DFT results

PBEsol gives the B_C defect in TiHfCN (R-3m) (doped with 12.5% boron) a lattice constant a of 3.137 Å, a unit-cell parameter c of 30.51 Å, a doped-site bond distance d_avg, averaged over the 6 nearest neighbours of 2.240 Å and a per-atom volume change ΔV/V_0 of 0.673 %.
PBEsol predicts that MgZnO2 (P-6m2) has a lattice constant a of 3.472 Å and a unit-cell parameter c of 4.281 Å.
rev-vdW-DF2 gives 2H-molybdenum diselenide (P63/mmc) (+3.6% biaxial strain in the (0001) plane) a lattice constant a of 3.396 Å and a unit-cell parameter c of 12.84 Å. Experimentally, unstrained MoSe2 (2H hexagonal, P63/mmc) has a = 3.289, c = 12.96 Å (single crystal, single-crystal XRD).
PBEsol predicts that Rb2Pd3Se4 (Fddd) has a lattice constant a of 6.346 Å, a cell length b of 11.08 Å, a unit-cell parameter c of 26.99 Å, a volumetric mass density of 5.644 g cm⁻³, an average distance from each atom to its closest neighbor of 2.709 Å and a shortest interatomic distance d_min of 2.451 Å. When it is measured, a = 6.353, b = 11.076, c = 27.092 Å (powder X-ray diffraction, on the paper's own axes).